## NbTaHfC3 [P3m1, trigonal]
optB88-vdW results
near-Fermi-level density of states (DOS, window half-width ≈ 0.4 eV): 0.290 states/eV per atom

## Na5LiSe6 [P-62m], -1.6% uniaxial strain along [001]
DFT-PBEsol results
near-Fermi-level density of states (DOS, window half-width ≈ 0.4 eV): 0.290 states/eV per atom
energy relative to the unstrained structure: 0.777 meV per atom
σ (uniaxial, tension positive): -0.581 GPa

## Mn4CuLiS8 [F-43m, cubic]
DFT-PBEsol results
near-Fermi-level density of states (DOS, window half-width ≈ 0.4 eV): 0.443 states/eV per atom
spin polarisation near the Fermi level: -73.33 %
maximum atom-resolved spin moment: 2.301 μ_B

## CuZn3SbO6 [R-3c]
DFT-PBEsol results
remark: doubtful
near-Fermi-level density of states (DOS, window half-width ≈ 0.4 eV): 0.087 states/eV per atom

## W5Mo3N8 [P-3m1, trigonal]
DFT-r2SCAN results
remark: doubtful: the cells may differ in a second way, such as a distortion that only some of them made, so their differences needn't come from the stated change
near-Fermi-level density of states (DOS, window half-width ≈ 0.4 eV): 0.419 states/eV per atom

## Al2W [P6_3/mmc, hexagonal]
DFT-PBEsol results
near-Fermi-level density of states (DOS, window half-width ≈ 0.4 eV): 0.700 states/eV per atom

## YMn2O4 [R-3m]
r2SCAN+rVV10 results
near-Fermi-level density of states (DOS, window half-width ≈ 0.4 eV): 0.293 states/eV per atom
spin polarisation near the Fermi level: 100 %
maximum atom-resolved spin moment: 4.463 μ_B

## KFe2S6 [Fd-3m], at 8 GPa
optB88-vdW results
remark: not the ground state
near-Fermi-level density of states (DOS, window half-width ≈ 0.4 eV): 0.782 states/eV per atom
spin polarisation near the Fermi level: -23.38 %
maximum atom-resolved spin moment: 1.171 μ_B

## hexagonal NiMg2, biaxial ε∥ = +1.5%, (10-10) plane
SCAN results
near-Fermi-level density of states (DOS, window half-width ≈ 0.4 eV): 0.487 states/eV per atom

## VZrMo2Se8 [P-3m1, trigonal]
rVV10 results
near-Fermi-level density of states (DOS, window half-width ≈ 0.4 eV): 0.572 states/eV per atom
spin polarisation near the Fermi level: 23.55 %
maximum atom-resolved spin moment: 1.181 μ_B

## MnPdSb [I-4m2, tetragonal]
DFT-PBEsol results
remark: not the ground state
near-Fermi-level density of states (DOS, window half-width ≈ 0.4 eV): 0.469 states/eV per atom
maximum atom-resolved spin moment: 3.917 μ_B
experiment: MnPdSb (F-43m): ordered moment = 3.95 μB (for Mn, XMCD sum rules)

## InPd5 [Pmm2, orthorhombic], at the lattice parameters of Ag5In
DFT (LDA) results
remark: doubtful
near-Fermi-level density of states (DOS, window half-width ≈ 0.4 eV): 1.088 states/eV per atom

## TiZr6HfN8 [P2/m, monoclinic]
r2SCAN+rVV10 results
near-Fermi-level density of states (DOS, window half-width ≈ 0.4 eV): 0.330 states/eV per atom

## WTa3Hf2C6 [C2, monoclinic], +1% strain applied along the [100] axis
DFT-PBE results
near-Fermi-level density of states (DOS, window half-width ≈ 0.4 eV): 0.304 states/eV per atom
energy relative to the unstrained structure: 1.526 meV per atom
σ (uniaxial, tension positive): 4.626 GPa

## PtTi6ZrSi8 [Pm, monoclinic]
vdW-DF-cx results
near-Fermi-level density of states (DOS, window half-width ≈ 0.4 eV): 0.523 states/eV per atom

## Co3Cu3O8 [R-3m, rhombohedral]
DFT-PBE results
near-Fermi-level density of states (DOS, window half-width ≈ 0.4 eV): 0.737 states/eV per atom
spin polarisation near the Fermi level: 10.08 %
maximum atom-resolved spin moment: 2.057 μ_B

## Al5InN3As3 [P3m1, trigonal], external pressure of 8 GPa
PBE+D3(BJ) results
near-Fermi-level density of states (DOS, window half-width ≈ 0.4 eV): 0.261 states/eV per atom

## CuB2I8 [P-3m1, trigonal]
r2SCAN+D3(BJ) results
near-Fermi-level density of states (DOS, window half-width ≈ 0.4 eV): 0.445 states/eV per atom

## Ni4SiGe3 [Pmn21], -1.5% uniaxial strain along [001]
DFT-PBEsol results
near-Fermi-level density of states (DOS, window half-width ≈ 0.4 eV): 0.288 states/eV per atom
σ (uniaxial, tension positive): -1.919 GPa

## AuPd [R-3m, rhombohedral]
DFT-PBEsol results
remark: doubtful
near-Fermi-level density of states (DOS, window half-width ≈ 0.4 eV): 0.661 states/eV per atom

## Pd6Si2Ge [P3, trigonal]
DFT-PBEsol results
near-Fermi-level density of states (DOS, window half-width ≈ 0.4 eV): 0.206 states/eV per atom
ΔE relative to the P-6 configuration: 18.04 meV per atom

## Ni6PtCoSi8 [Pm, monoclinic], external pressure of 10 GPa
optB86b-vdW results
near-Fermi-level density of states (DOS, window half-width ≈ 0.4 eV): 0.259 states/eV per atom

## W3VGe4Si4 [Imm2, orthorhombic]
DFT-PBEsol results
near-Fermi-level density of states (DOS, window half-width ≈ 0.4 eV): 0.278 states/eV per atom

## Ti2ZrHfGe4Si4 [C222, orthorhombic]
DFT-PBEsol results
near-Fermi-level density of states (DOS, window half-width ≈ 0.4 eV): 0.350 states/eV per atom

## Co2Ni3Si10 [I4/mmm], -2.25% biaxial strain in the (001) plane, other dimensions held
DFT-r2SCAN results
near-Fermi-level density of states (DOS, window half-width ≈ 0.4 eV): 0.139 states/eV per atom

## Ta3Hf4ZrSi8 [Pmm2]
r2SCAN+D3(BJ) results
near-Fermi-level density of states (DOS, window half-width ≈ 0.4 eV): 0.437 states/eV per atom

## TiZrN2 [C2/m, monoclinic], -1.5% strain applied along the [001] axis
vdW-DF-cx results
near-Fermi-level density of states (DOS, window half-width ≈ 0.4 eV): 0.385 states/eV per atom

## GaSb [Pa-3]
PBEsol+D3(BJ) results
near-Fermi-level density of states (DOS, window half-width ≈ 0.4 eV): 0.167 states/eV per atom

## titanium monosulphide [Cmcm, orthorhombic]
revPBE results
near-Fermi-level density of states (DOS, window half-width ≈ 0.4 eV): 0.620 states/eV per atom

## TiMo2ReS8 [P3m1], +2% biaxial strain in the (0001) plane
PBE+D3(BJ) results
remark: doubtful
near-Fermi-level density of states (DOS, window half-width ≈ 0.4 eV): 0.290 states/eV per atom
spin polarisation near the Fermi level: 17.35 %

## CuCoTe4 [P2_1/c, monoclinic], biaxially strained by +3% in the (001) plane, cell otherwise fixed
DFT-PBEsol results
near-Fermi-level density of states (DOS, window half-width ≈ 0.4 eV): 0.451 states/eV per atom
energy relative to the unstrained structure: 21.07 meV per atom
average in-plane normal stress (+ tensile, − compressive): 4.992 GPa

## VNaS2 [C2/m, monoclinic], biaxial ε∥ = +3%, (001) plane
DFT-PBE results
remark: doubtful
near-Fermi-level density of states (DOS, window half-width ≈ 0.4 eV): 0.717 states/eV per atom